DFT results

PbHgSeTe (R3m) by PBEsol → mean atomic volume 27.6 Å3/atom
anatase titanium dioxide (I4$_1$/amd, #141) by LDA+U → isotropic aggregate V$_S$ 4.182 km/s, Debye temperature from elastic wave velocities 620.2 K; vs lab value: TiO2 (rutile, P42/mnm): transverse speed of sound 5.04 km/s (isotropic polycrystalline average), Debye temperature 784.4 K (298 K, from elastic constants, Hill average of single-crystal elastic constants, ultrasonic pulse)
rhombohedral Bi2 Fe1 O6 Sc1 (R3, #146), -1.2% uniaxial strain along [0001] by PBEsol → mean atomic volume 12.8 Å3/atom
FeCoPtNi (Pmmm), +3% shear strain between [010] and [100] by WC → near-Fermi-level density of states (DOS, window half-width ≈ 0.2 eV) 0.713 states/eV per atom, mean carrier speed at the Fermi energy 3.564 10⁵ m/s, spin polarization near E$_F$ -40.30 %, maximum site-projected spin moment 2.870 μ_B
orthorhombic Al1 La3 O6 (Amm2, #38) by PBE → formation energy from the elements -3.26 eV/atom
tetragonal ordered Hf$_{0.5}$Zr$_{0.5}$GeO$_4$ (P422, #89), -1.2% biaxial strain in the (001) plane by PET-OMAD-S (machine-learned potential) → mean atomic volume 10.0 Å3/atom
WS2 (P63/mmc), -1.5% biaxial strain in the (0001) plane by PBEsol → calculated smallest valence-to-conduction band gap at the same k-point 2.036 eV; vs lab value: unstrained WS2 (P63/mmc): smallest direct gap 1.98 eV (300 K, A exciton transition energy, exciton binding not added)
rhombohedral silver indium telluride (AgInTe$_2$) (R3m, #160), +0.8% biaxial strain in the (11-20) plane by vdW-DF-cx → mean atomic volume 33.9 Å3/atom; vs lab value: unstrained AgInTe2 (I-42d): volume 33.02 Å³/atom (diffraction)
trigonal Al2 As2 Ga1 P1 (P3m1, #156), +0.5% uniaxial strain along [0001] by PBEsol → strain energy E$_s$ 0.196 meV atom⁻¹, uniaxial tensile stress (negative in compression) 0.669 GPa
monoclinic Al6 As1 P2 Sb3 (Cm, #8), +1.6% uniaxial strain along [001], other dimensions held by optB88-vdW → calculated VBM–CBM gap 0.35 eV
monoclinic Nb4 Ni2 O13 Rb2 (C2/m, #12) by r²SCAN → magnetization M 0.19 μB/atom
orthorhombic Co1 Fe3 Ni4 Pt4 (Pmm2, #25) by PBE → formation energy from the elements -0.15 eV/atom
monoclinic Cd1 O2 Sn1 (P2$_1$/m, #11) by HSE06@PBE → calculated smallest valence-to-conduction band gap at the same k-point 1.582 eV
tetragonal ordered Zr$_{0.75}$Ti$_{0.25}$O$_2$ (I-42m, #121) by LDA → mean atomic volume 10.5 Å3/atom
trigonal Nb1 Se3 Te1 Ti1 (P3m1, #156), -0.75% biaxial strain in the (0001) plane by r²SCAN+rVV10 (remark: doubtful: the average over energy may be far from the value at the Fermi level itself, and can even change the other way) → near-Fermi-level density of states (DOS, window half-width ≈ 0.2 eV) 0.730 states/eV per atom
monoclinic In6 Se7 (P2$_1$/m, #11), +1.6% biaxial strain in the (001) plane by r²SCAN → largest In–ligand distance in the first coordination shell 3.255 Å, strain along the (001) plane normal -1.589 %
trigonal Co2 I1 N1 (P3m1, #156) by PBE (remark: doubtful) → formation energy from the elements 0.40 eV/atom
GeBiSbTe4 (R3m) by rVV10 → formation energy from the elements -0.01 eV/atom
tetragonal Al2 Mn1 Ni1 (P4/mmm, #123) by LDA → mean atomic volume 11.7 Å3/atom
cubic Au1 Co3 (Pm-3m, #221), +4.5% uniaxial strain along [111] by optB88-vdW → magnetization M 1.25 μB/atom
orthorhombic C1 Ge1 Si2 (Pmm2, #25) by PET-OMAD-S (machine-learned potential) → mean atomic volume 15.4 Å3/atom
Hf1 Pt2 S1 Se5, atomically thin sheet, +2% uniaxial strain along a shortest lattice vector, other dimensions held by PBE (remark: doubtful) → valence band maximum below the vacuum level 5.61 eV
NaMgF3 (Pm-3m) by PBE (remark: doubtful) → hole eff. mass (directional harmonic avg.) 2.707 m_e
LaTaO4 (P2/c) by r²SCAN → calculated VBM–CBM gap 4.40 eV
GdFeO3-type lanthanum titanium trioxide, +1.5% biaxial strain in the (001) plane by PBEsol → a-axis lattice constant 5.664 Å, b-axis lattice constant 7.952 Å, unit-cell parameter c 5.424 Å, volumetric mass density 6.384 g/cm^3, mean nearest-neighbour (NN) spacing 2.098 Å, minimum distance from O to its nearest neighbors 2.004 Å; vs lab value: LaTiO3 (Pnma): a = 5.619, b = 7.916, c = 5.637 Å (290 K, X-ray diffraction, on the paper's own axes)
tetragonal ceria (CeO$_2$) (P4$_2$/mnm, #136) by PBEsol → mean atomic volume 15.5 Å3/atom; vs lab value: CeO2 (Fm-3m): volume 13.19 Å³/atom (295 K, diffraction)
cubic Al13 Ge4 Mn4 (F-43m, #216) by PBE → magnetization M 0.06 μB/atom
rhombohedral ordered Zr$_{0.5}$Ti$_{0.5}$N (R-3m, #166) by PBE → formation energy from the elements -1.70 eV/atom
monoclinic Nb1 Se6 Te2 W3 (Pm, #6) by PBE+D3(BJ) → formation energy from the elements -0.50 eV/atom
orthorhombic ordered Hf$_{0.5}$Ti$_{0.5}$O$_2$ (Pmc2$_1$, #26), +1.5% biaxial strain in the (100) plane, other dimensions held by r²SCAN+D3(BJ)-ATM → hole eff. mass (directional harmonic avg.) 2.572 m_e
monoclinic ordered CoNiSi$_{0.5}$Ge$_{1.5}$ (Pm, #6), +1.6% biaxial strain in the (001) plane by PBEsol → mean atomic volume 12.8 Å3/atom
Pb2SiC (Pmm2), -3.6% uniaxial strain along [001] by rev-vdW-DF2 (remark: doubtful) → strain energy E$_s$ 3.396 meV atom⁻¹